First-principles data

Task: estimate the r2SCAN+rVV10 result for MnFe4Pt2Ni3 in P4mm, no. 99.
Answer: density of states within about 0.4 eV of the Fermi level 0.665 states/eV per atom, spin polarisation near the Fermi level -57.57 % and largest spin moment on one atom 3.711 μB

Task: estimate the r2SCAN+rVV10 result for a substitutional chlorine impurity at the oxygen site in La5Sn3O in Fmmm, no. 69 (1 of 4 replaced).
Answer: density of states within about 0.4 eV of the Fermi level 0.819 states/eV per atom

Task: estimate the vdW-DF2 result for Fe substituting for Ni (next to 3 Al, 1 Cu, 4 Hf and 3 Ni) in Hf2Ni3CuAl2 in P3m1 (16.7% Fe).
Answer: density of states within about 0.4 eV of the Fermi level 0.672 states/eV per atom

Task: estimate the DFT-HSE06 result for Ti2SiWC4 in Cm, no. 8.
Answer: density of states within about 0.4 eV of the Fermi level 0.232 states/eV per atom

Q: What does DFT-HSE06 give for a substitutional arsenic impurity at the nitrogen site in Ti2ZnN MAX phase (1 of 8 replaced)?
A: The density of states within about 0.4 eV of the Fermi level is 0.390 states/eV per atom.

Task: estimate the DFT-PBEsol result for a substitutional bismuth impurity at the silicon site (site 4 of 4) in CoPd3Si4 in Pm, no. 6 (1 of 16 replaced).
Answer: density of states within about 0.4 eV of the Fermi level 0.291 states/eV per atom

Q: What does rMS-RPBEl give for the neutral aluminum vacancy (11-fold site) in Ag2Cu3Al8 in Cmmm, no. 65 (simulation box of 26 atoms)?
A: The density of states within about 0.4 eV of the Fermi level is 0.272 states/eV per atom.

Task: estimate the HSE12 result for the neutral niobium vacancy (site 1 of 2) in Sr4Nb3O10 in I4/mmm, no. 139 (simulation box of 34 atoms).
Answer: density of states within about 0.4 eV of the Fermi level 0.035 states/eV per atom

Task: estimate the vdW-DF2 result for Pt5AgZn6 in Cmmm, no. 65.
Answer: density of states within about 0.4 eV of the Fermi level 0.234 states/eV per atom

Q: What does rMS-RPBEl give for L21 TiCo2Al?
A: The density of states within about 0.4 eV of the Fermi level is 0.351 states/eV per atom, the spin polarisation near the Fermi level is 95.68 % and the largest spin moment on one atom is 0.717 μB.
As measured, TiCo2Al (Fm-3m) has an ordered moment of 0.35 μB (for Co).

Q: What does DFT-r2SCAN give for Sr2AgGa3 in Fmmm, no. 69?
A: The density of states within about 0.4 eV of the Fermi level is 0.542 states/eV per atom.

Task: estimate the HSE03 result for Zr2NiAu3Al2 in P3m1, no. 156.
Answer: density of states within about 0.4 eV of the Fermi level 0.388 states/eV per atom

Q: What does DFT-r2SCAN give for MoCrAs2P2 in Cm, no. 8?
A: The density of states within about 0.4 eV of the Fermi level is 0.351 states/eV per atom and the energy of mixing from MoCrAs4 and MoCrP4 in the Cm structure is 16.20 meV/atom.

Q: What does DFT-PBEsol give for Li substituting for Pd in Ag2PdSn in P-6m2 (1 in 9) (remark: doubtful)?
A: The density of states within about 0.4 eV of the Fermi level is 0.457 states/eV per atom.

Task: estimate the DFT (LDA) result for the neutral titanium vacancy (site 2 of 4) in Ti4V2C3N3 in P4mm, no. 99 (simulation box of 48 atoms).
Answer: density of states within about 0.4 eV of the Fermi level 0.414 states/eV per atom

Task: estimate the OFR2 result for a substitutional chlorine impurity at the nitrogen site in molybdenum mononitride in P63/mmc, no. 194 (dopant: Cl, 6.25%).
Answer: density of states within about 0.4 eV of the Fermi level 0.485 states/eV per atom

Q: What does DFT-HSE06 give for the neutral yttrium vacancy in YZnRhGe2 in I-4m2, no. 119 (simulation box of 25 atoms)?
A: The density of states within about 0.4 eV of the Fermi level is 0.404 states/eV per atom.

Task: estimate the DFT-HSE06 result for Cr2Co in I4/mmm.
Answer: density of states within about 0.4 eV of the Fermi level 0.471 states/eV per atom

Task: estimate the DFT-r2SCAN result for a substitutional niobium impurity at the molybdenum site in molybdenum monophosphide in P3m1, no. 156 (1 of 18 replaced).
Answer: density of states within about 0.4 eV of the Fermi level 0.406 states/eV per atom

Task: estimate the DFT-PBEsol result for Y2RuNiGa4 in Amm2.
Answer: density of states within about 0.4 eV of the Fermi level 0.608 states/eV per atom

Q: What does DFT (LDA) give for D019 MoIr3?
A: The density of states within about 0.4 eV of the Fermi level is 0.637 states/eV per atom.

Task: estimate the vdW-DF-C09 result for CoCu4NiAl6 in P2/m, no. 10 (remark: doubtful).
Answer: density of states within about 0.4 eV of the Fermi level 0.281 states/eV per atom

Task: estimate the DFT-HSE06 result for a substitutional iron impurity at the nickel site in Sc3Ru2Ni in P4/mmm, no. 123 (1 of 4 replaced).
Answer: density of states within about 0.4 eV of the Fermi level 0.364 states/eV per atom, spin polarisation near the Fermi level -3.15 %, net spin moment of the cell 2.554 μB and largest spin moment on one atom 3.106 μB

Task: estimate the optPBE-vdW result for CaMg26Sc18Ru9 in P4/mmm.
Answer: density of states within about 0.4 eV of the Fermi level 0.485 states/eV per atom

Task: estimate the DFT-r2SCAN result for a substitutional lead impurity at the indium site (next to 4 Ca, 2 Ga and 6 In) in ordered CaIn2.5Ga0.5 in I4/mmm, no. 139 (1 of 20 replaced).
Answer: density of states within about 0.4 eV of the Fermi level 0.459 states/eV per atom

Q: What does r2SCAN+rVV10 give for a substitutional ruthenium impurity at the palladium site in PdCoO2 delafossite (1 of 7 replaced)?
A: The density of states within about 0.4 eV of the Fermi level is 0.244 states/eV per atom, the spin polarisation near the Fermi level is -25.07 % and the net spin moment of the cell is 1.983 μB.

Q: What does DFT-PBEsol give for ZrTiCSe in P63mc, no. 186?
A: The density of states within about 0.4 eV of the Fermi level is 0.273 states/eV per atom.

Task: estimate the DFT-r2SCAN result for the neutral scandium vacancy (site 3 of 3) in Sc5BiSe4 in Immm, no. 71 (simulation box of 30 atoms).
Answer: density of states within about 0.4 eV of the Fermi level 0.534 states/eV per atom

Q: What does DFT-r2SCAN give for HfZr19Ga12O4 in Amm2, no. 38?
A: The density of states within about 0.4 eV of the Fermi level is 0.545 states/eV per atom.

Q: What does v2-sregTM give for a neutral silver-on-antimony antisite defect in Ba3AgSb2O9 in P-3m1, no. 164 (simulation box of 45 atoms) (remark: doubtful: a missing or small moment may come from starting with too little spin, or none)?
A: The density of states within about 0.4 eV of the Fermi level is 0.219 states/eV per atom.

Q: What does optB86b-vdW give for HfZrSe2Te2 in P3m1, no. 156?
A: The density of states within about 0.4 eV of the Fermi level is 0.257 states/eV per atom.

Q: What does DFT-r2SCAN give for the neutral magnesium vacancy in MgZr2Pt2 in P4/mbm, no. 127 (simulation box of 30 atoms)?
A: The density of states within about 0.4 eV of the Fermi level is 0.618 states/eV per atom.